Calculated properties

According to HISS, Cu5Ir2 in C2/m, no. 12 has a computed E_gap of 0.00 eV.
According to DFT-LDA, BO2SeY in Cmc21, no. 36 has an electron effective mass m* of 1.76 mₑ.
At the HSE06 hybrid DFT level, CoGa5Y in P4/mmm, no. 123 shows a density of states N(E) averaged over approximately EF ± 0.2 eV of 0.239 states/eV per atom.
At the DFT (PBEsol) level, wurtzite-stannite CdCu2Se4Si (under uniaxial strain of +1% in the [100] direction) shows a wavenumber of the lowest-lying optical phonon at the Brillouin zone centre (negative if imaginary) of 38.14 cm-1.
At the DFT (PBEsol) level, Al3Ni6Ta2Ti in Immm, no. 71 shows a formation enthalpy of -0.53 eV/atom.
According to HSE06 hybrid DFT, Au2GaSr in R-3m, no. 166 has a computed E_gap of 0.00 eV.
At the HSE06 hybrid DFT level, strontium disulfide (SrS2) in C2/c, no. 15 shows a computed E_gap of 2.52 eV. Experiment gives SrS2 (C2/c) a band gap of 2.47 eV (nanostructure, diffuse reflectance).
At the PBEsol+DMFT level, CoNPdPt2 in P4/mmm, no. 123 (constrained to the CoPdNi2N lattice) shows a highest long-lived on-site d-electron moment in the paramagnetic (PM) phase of 1.004 Bohr magnetons, a largest unscreened (instantaneous) d-shell local moment of 1.586 Bohr magnetons and a mass enhancement m*/m of 2.263.
At the HSEsol level, CoIrW2 in P4/mmm, no. 123 shows a bulk modulus B0 of 359 GPa.
According to MACE-MPA-0 (machine-learned potential), Ni6HfAl in P-6m2 has a wavenumber of the lowest-lying optical phonon at the Brillouin zone centre (negative if imaginary) of 94.42 cm-1.
According to rigid-ion Morse (force field), rocksalt barium oxide in Fm-3m, no. 225 ((001) in-plane biaxial strain of +1%, no out-of-plane cell relaxation) has a wavenumber of the lowest-lying optical phonon at the Brillouin zone centre (negative if imaginary) of 254.7 cm-1.
At the HSE06 hybrid DFT level, Al2BP3 in Imm2 (+1.5% biaxial strain in the (001) plane) shows a computed lowest direct band-gap energy E_dir of 1.946 eV.